Computed values

r2SCAN predicts that SiO2 in I-42d has a bulk modulus of 201 GPa. Experimentally, SiO2 (P42/mnm) has a bulk modulus of 300 GPa (polycrystal, ultrasonic velocities and Archimedes density).